Within MACE-MPA-0 (machine-learned potential), Sn2NiPd3Sb6 (R-3) is found to have an elastic modulus C44 of 21.65 GPa, a Poisson's ratio (Voigt–Reuss–Hill average) of 0.381, a longitudinal sound velocity v_l (polycrystalline) of 3.605 km s⁻¹, a v_t (polycrystal) of 1.583 km s⁻¹ and a Debye temperature (elastic) of 187.2 K.
Within SevenNet-l3i5 (machine-learned potential), LaYZn2Ga2 (P-3m1) is found to have an elastic modulus C44 of 24.15 GPa, a Poisson's ratio (Voigt–Reuss–Hill average) of 0.341, a longitudinal sound velocity v_l (polycrystalline) of 3.990 km s⁻¹, a v_t (polycrystal) of 1.960 km s⁻¹ and a Debye temperature (elastic) of 233.5 K.
In3LiP2Te2 (P-4m2) was studied in SevenNet-l3i5 (machine-learned potential), where its elastic modulus C44 equals 18.71 GPa, its Poisson's ratio (Voigt–Reuss–Hill average) equals 0.260, its longitudinal sound velocity v_l (polycrystalline) equals 3.486 km s⁻¹, its v_t (polycrystal) equals 1.986 km s⁻¹ and its Debye temperature (elastic) equals 211.5 K.
Within Stillinger-Weber (force field), Zn7S3Te4 (R3m) is found to have an elastic modulus C44 of 26.04 GPa, a Poisson's ratio (Voigt–Reuss–Hill average) of 0.336, a longitudinal sound velocity v_l (polycrystalline) of 5.188 km s⁻¹, a v_t (polycrystal) of 2.581 km s⁻¹ and a Debye temperature (elastic) of 296.1 K.
Within HSE06, MgNa2H4 (I4/mmm) is found to have an elastic modulus C44 of 27.19 GPa and a longitudinal sound velocity v_l (polycrystalline) of 6.720 km s⁻¹.
Within PET-OMat-S (machine-learned potential), Fe8Al (I4/mmm) is found to have an elastic modulus C44 of 107.8 GPa, a Poisson's ratio (Voigt–Reuss–Hill average) of 0.259, a longitudinal sound velocity v_l (polycrystalline) of 5.640 km s⁻¹, a v_t (polycrystal) of 3.215 km s⁻¹ and a Debye temperature (elastic) of 470.1 K.
Within MACE-MPA-0 (machine-learned potential), CdAg8 (I4/mmm) is found to have an elastic modulus C44 of 38.98 GPa, a Poisson's ratio (Voigt–Reuss–Hill average) of 0.358, a longitudinal sound velocity v_l (polycrystalline) of 3.357 km s⁻¹, a v_t (polycrystal) of 1.579 km s⁻¹ and a Debye temperature (elastic) of 200.7 K.
Within r2SCAN, Cu (Fm-3m) is found to have an elastic modulus C44 of 91.83 GPa, a Poisson's ratio (Voigt–Reuss–Hill average) of 0.343, a longitudinal sound velocity v_l (polycrystalline) of 5.104 km s⁻¹, a v_t (polycrystal) of 2.495 km s⁻¹ and a Debye temperature (elastic) of 370.1 K. When it is measured, the C44 is 75.7 GPa (single crystal, 298 K), the Poisson's ratio is 0.36 (298 K), the longitudinal speed of sound is 4700 m/s (typical value), the transverse speed of sound is 2.325 km/s (polycrystal, 295 K) and the Debye temperature is 343 K (fcc).
Within EAM (force field), Ag7Au2 (I4/mmm) is found to have an elastic modulus C44 of 47.19 GPa, a Poisson's ratio (Voigt–Reuss–Hill average) of 0.367, a longitudinal sound velocity v_l (polycrystalline) of 3.494 km s⁻¹, a v_t (polycrystal) of 1.599 km s⁻¹ and a Debye temperature (elastic) of 208.9 K.
RuFe2Cr (I4/mmm) was studied in MACE-MPA-0 (machine-learned potential), where its elastic modulus C44 equals 134.3 GPa, its Poisson's ratio (Voigt–Reuss–Hill average) equals 0.260, its longitudinal sound velocity v_l (polycrystalline) equals 5.280 km s⁻¹, its v_t (polycrystal) equals 3.007 km s⁻¹ and its Debye temperature (elastic) equals 436.0 K.
Within PET-OMAD-S (machine-learned potential), GaSnPd5 (P4/mmm) is found to have an elastic modulus C44 of 69.64 GPa, a Poisson's ratio (Voigt–Reuss–Hill average) of 0.341, a longitudinal sound velocity v_l (polycrystalline) of 4.632 km s⁻¹, a v_t (polycrystal) of 2.274 km s⁻¹ and a Debye temperature (elastic) of 302.7 K.
Bi2AuCuBa4 (P4/mmm) was studied in PET-OMat-S (machine-learned potential), where its elastic modulus C44 equals 10.25 GPa, its Poisson's ratio (Voigt–Reuss–Hill average) equals 0.292, its longitudinal sound velocity v_l (polycrystalline) equals 2.533 km s⁻¹, its v_t (polycrystal) equals 1.372 km s⁻¹ and its Debye temperature (elastic) equals 136.6 K.
Sc2AgCu2 (I4/mmm) was studied in PET-MAD-S 1.6 (machine-learned potential), where its elastic modulus C44 equals 44.44 GPa, its Poisson's ratio (Voigt–Reuss–Hill average) equals 0.326, its longitudinal sound velocity v_l (polycrystalline) equals 4.589 km s⁻¹, its v_t (polycrystal) equals 2.334 km s⁻¹ and its Debye temperature (elastic) equals 303.3 K.
Fe4CrV5 (P4/mmm) was studied in PET-OMat-S (machine-learned potential), where its elastic modulus C44 equals 71.56 GPa, its Poisson's ratio (Voigt–Reuss–Hill average) equals 0.346, its longitudinal sound velocity v_l (polycrystalline) equals 6.358 km s⁻¹, its v_t (polycrystal) equals 3.084 km s⁻¹ and its Debye temperature (elastic) equals 451.1 K.
Within PET-OMat-S+D3(BJ) (machine-learned potential), Ga2TeSe (P3m1) is found to have an elastic modulus C44 of 10.62 GPa and a Poisson's ratio (Voigt–Reuss–Hill average) of 0.241.
IrCo4Ti (F-43m) was studied in PBEsol, where its elastic modulus C44 equals 112.8 GPa, its highest spin magnetic moment among all atomic sites equals 1.506 μ_B, its Poisson's ratio (Voigt–Reuss–Hill average) equals 0.310, its longitudinal sound velocity v_l (polycrystalline) equals 5.870 km s⁻¹, its v_t (polycrystal) equals 3.078 km s⁻¹ and its Debye temperature (elastic) equals 450.8 K.
Al5InAg (P4/mmm) was studied in PET-MAD-S 1.6 (machine-learned potential), where its elastic modulus C44 equals 11.21 GPa, its Poisson's ratio (Voigt–Reuss–Hill average) equals 0.392, its longitudinal sound velocity v_l (polycrystalline) equals 4.534 km s⁻¹, its v_t (polycrystal) equals 1.911 km s⁻¹ and its Debye temperature (elastic) equals 241.3 K.
Within MACE-MPA-0 (machine-learned potential), In3PtPd2Ta3 (P-62m) is found to have an elastic modulus C44 of 50.12 GPa, a Poisson's ratio (Voigt–Reuss–Hill average) of 0.374, a longitudinal sound velocity v_l (polycrystalline) of 4.005 km s⁻¹, a v_t (polycrystal) of 1.796 km s⁻¹ and a Debye temperature (elastic) of 231.4 K.
PtCoTi6 (I4/mmm) was studied in PET-OMat-S (machine-learned potential), where its elastic modulus C44 equals 76.99 GPa, its Poisson's ratio (Voigt–Reuss–Hill average) equals 0.341, its longitudinal sound velocity v_l (polycrystalline) equals 5.233 km s⁻¹, its v_t (polycrystal) equals 2.574 km s⁻¹ and its Debye temperature (elastic) equals 343.1 K.
GaAl4BAs6 (P3m1) was studied in PET-OMAD-S (machine-learned potential), where its elastic modulus C44 equals 34.96 GPa, its Poisson's ratio (Voigt–Reuss–Hill average) equals 0.272, its H_V (empirical estimate) equals 5.935 GPa, its longitudinal sound velocity v_l (polycrystalline) equals 5.502 km s⁻¹, its v_t (polycrystal) equals 3.080 km s⁻¹ and its Debye temperature (elastic) equals 368.2 K.
Within SevenNet-0 (machine-learned potential), Ga4CdP4Se (Cm) is found to have an elastic modulus C44 of 20.36 GPa, a Poisson's ratio (Voigt–Reuss–Hill average) of 0.331, a longitudinal sound velocity v_l (polycrystalline) of 4.743 km s⁻¹, a v_t (polycrystal) of 2.384 km s⁻¹ and a Debye temperature (elastic) of 283.1 K.
Within PET-MAD-S 1.6 (machine-learned potential), Al3B4N6As (R3m) is found to have an elastic modulus C44 of 73.10 GPa, a Poisson's ratio (Voigt–Reuss–Hill average) of 0.317, a longitudinal sound velocity v_l (polycrystalline) of 9.656 km s⁻¹, a v_t (polycrystal) of 4.995 km s⁻¹ and a Debye temperature (elastic) of 802.4 K.
Ta8Ru (I4/mmm) was studied in PET-OMAD-S (machine-learned potential), where its elastic modulus C44 equals 55.47 GPa, its Poisson's ratio (Voigt–Reuss–Hill average) equals 0.370, its longitudinal sound velocity v_l (polycrystalline) equals 4.008 km s⁻¹, its v_t (polycrystal) equals 1.821 km s⁻¹ and its Debye temperature (elastic) equals 237.2 K.
NiLaO6Cl (P312) was studied in HSE06 (remark: not the ground state), where its elastic modulus C44 equals 58.71 GPa, its highest spin magnetic moment among all atomic sites equals 1.712 μ_B, its Poisson's ratio (Voigt–Reuss–Hill average) equals 0.326, its longitudinal sound velocity v_l (polycrystalline) equals 6.645 km s⁻¹, its v_t (polycrystal) equals 3.374 km s⁻¹ and its Debye temperature (elastic) equals 494.9 K.